DFT results

- SrYF<sub>5</sub> in C2/c: DFT (r2SCAN) ΔE<sub>f</sub> -4.41 eV/atom
- NbNi in P4/mmm, on the lattice of NbPd: DFT-PBEsol magnetization M 0.00 Bohr magnetons per atom
- Mg2Sc2Li in I4/mmm, +3% biaxial strain in the (100) plane, other dimensions held: WC calculated bandgap energy 0.00 eV
- Be2NiPdO6 in R3: DFT (r2SCAN) electron band mass 1.92 m_0
- CsZnInCl<sub>6</sub> in P312: optPBE-vdW C<sub>33</sub> 20.71 GPa, C<sub>44</sub> 7.75 GPa, ν<sub>VRH</sub> 0.341, longitudinal sound velocity v<sub>l</sub> (polycrystalline) 3.097 km s⁻¹, transverse elastic wave velocity in the polycrystal 1.522 km s⁻¹, elastic Debye temperature θ<sub>D</sub> 160.0 K
- LaYTi<sub>2</sub>O<sub>6</sub> in P4/mmm: PBEsol+DMFT calculated bandgap energy 0.00 eV
- Sc3Ga3WO12 in R3: DFT (LDA) (remark: doubtful: it includes the strain energy of another functional's geometry) ΔE<sub>f</sub> -2.99 eV/atom
- TiPt<sub>3</sub> in Pmmn, lattice parameters set to TiNi<sub>3</sub> values: DFT (r2SCAN) (remark: doubtful: two programs disagree under PBEsol) n(589 nm) 4.516, n(193 nm) 1.537, imaginary part of the refractive index at 193 nm 2.845
- YZnAsO in P4/nmm: DFT (r2SCAN) ΔE<sub>f</sub> -2.07 eV/atom
- 2H-barium nickel trioxide, ε<sub>biax</sub> = +1% in the (0001) plane: DFT-PBEsol hole effective mass m<sub>h</sub>* harmonically averaged over directions 2.140 m_0, strain energy per atom 1.458 meV per atom, average in-plane stress (σ<sub>xx</sub> + σ<sub>yy</sub>)/2 (tensile > 0) 2.122 GPa
- A15 elemental iron in Pm-3n: SevenNet-l3i5 (machine-learned potential) mean atomic volume 11.5 Å3/atom [lab value: Fe (Im-3m): volume = 11.73 Å³/atom (diffraction)]
- Fe<sub>6</sub>CoPt<sub>2</sub>Mn in P4mm: DFT (r2SCAN) magnetization M 2.07 Bohr magnetons per atom
- NbW<sub>2</sub>MoS<sub>8</sub> in P3m1: rVV10 (remark: without LO-TO splitting) highest optical phonon frequency at Γ 433 1/cm
- Sc<sub>3</sub>Se<sub>2</sub>S<sub>2</sub> in C2/m: MACE-MPA-0 (machine-learned potential) bulk modulus K 56 GPa
- Li<sub>3</sub>NbS<sub>2</sub>Se<sub>2</sub> in Cmm2, ε<sub>biax</sub> = +1.6% in the (100) plane: DFT (r2SCAN) strain energy per atom 0.857 meV per atom, average in-plane stress (σ<sub>xx</sub> + σ<sub>yy</sub>)/2 (tensile > 0) 0.361 GPa
- TiCoNi2Ge2 in P4mm, on the lattice of TiPdNi2Ge2: hybrid DFT (HSE06) DOS within ~0.2 eV of E<sub>F</sub> 0.291 states/eV per atom, spin polarization P close to the Fermi level -26.09 %, highest spin magnetic moment among all atomic sites 2.334 μB
- HfSn<sub>2</sub>S<sub>2</sub>Te<sub>2</sub>Se<sub>2</sub> in C2/m, lattice parameters set to TiSn<sub>2</sub>S<sub>2</sub>Te<sub>2</sub>Se<sub>2</sub> values: r²SCAN+D3(BJ) DOS within ~0.2 eV of E<sub>F</sub> 0.278 states/eV per atom
- W<sub>2</sub>Co<sub>3</sub>Ag<sub>3</sub> in Amm2, applied [100]–[001] shear of +0.75%: DFT-PBEsol DOS within ~0.2 eV of E<sub>F</sub> 1.020 states/eV per atom, strain energy per atom 0.132 meV per atom, shearing stress (τ) 0.398 GPa
- Cd<sub>5</sub>HgS<sub>3</sub>Se<sub>3</sub> in P3m1: Stillinger-Weber (force field) bulk modulus K 58 GPa
- Sc<sub>5</sub>Co<sub>4</sub>Pd in P4/mmm, ε<sub>biax</sub> = -1% in the (001) plane: DFT-PBEsol mean atomic volume 14.9 Å3/atom
- ordered Ge<sub>0.5</sub>Si<sub>0.5</sub>O<sub>2</sub> in I4<sub>1</sub>md: hybrid DFT (HSE06) calculated direct band gap 5.290 eV
- PuRh<sub>3</sub> in Pm-3m: LDA (VWN) ⟨v<sub>F</sub>⟩ 1.030 10⁵ m/s
- TiMo2TaS8 in P-6m2, +0.8% uniaxial strain along [1-100]: r²SCAN+D3(BJ) mean ε<sub>trans</sub> -0.168 %
- Gd<sub>3</sub>Pt<sub>2</sub>In<sub>3</sub> in P-62m: SevenNet-0 (machine-learned potential) bulk modulus K 76 GPa
- DyCu2Si2 in No. 139, [001] axis strained uniaxially by -1%: SevenNet-l3i5 (machine-learned potential) mean atomic volume 15.7 Å3/atom
- MnRhCoAl in F-43m: SevenNet-0 (machine-learned potential) polycrystalline shear modulus in the Voigt-Reuss-Hill approximation 52.80 GPa, Young's modulus (Voigt–Reuss–Hill average) 145.8 GPa, C<sub>11</sub> 242.8 GPa, C<sub>12</sub> 185.7 GPa, C<sub>44</sub> 79.58 GPa, ν<sub>VRH</sub> 0.381
- Ti<sub>2</sub>Ir<sub>3</sub>Ru<sub>3</sub> in P-3m1: DFT (r2SCAN) DOS within ~0.4 eV of E<sub>F</sub> 0.955 states/eV per atom, polycrystalline shear modulus in the Voigt-Reuss-Hill approximation 110.2 GPa, Young's modulus (Voigt–Reuss–Hill average) 292.0 GPa, C<sub>11</sub> 442.5 GPa, C<sub>12</sub> 226.8 GPa, C<sub>13</sub> 182.2 GPa
- α-PbO2 in Pbcn, +0.8% uniaxial strain along [001]: DFT (r2SCAN) distance from oxygen to the furthest atom in its first coordination sphere 2.235 angstrom, mean ε<sub>trans</sub> -0.246 %
- HgGa<sub>4</sub>As<sub>4</sub>Se in R3m, +3.6% strain along the [1-100] axis, no transverse cell relaxation: hybrid DFT (HSE06) calculated direct band gap 0.672 eV, strain energy per atom 11.11 meV per atom, axial stress under uniaxial loading (tensile positive) 4.191 GPa
- dihafnium silicide in I4/mcm: DFT (r2SCAN) cell parameter a 6.548 angstrom, cell length c 5.168 angstrom, crystallographic density D<sub>x</sub> 11.54 g/cm³, mean nearest-neighbour distance 2.720 angstrom, min. Si–1NN distance 2.584 angstrom, distance from silicon to the furthest atom in its first coordination sphere 2.788 angstrom [lab value: a = 6.48, c = 5.21 Å (tetragonal), density = 11.7 g/cm³ (tetragonal, calculated from lattice constants)]
- SrCaIrGaO<sub>6</sub> in Cm, uniaxial [001] strain of -2%: hybrid DFT (HSE06) highest spin magnetic moment among all atomic sites 1.215 μB
- YHf4Mn5 in P4/mmm: PET-OMat-S (machine-learned potential) mean atomic volume 16.7 Å3/atom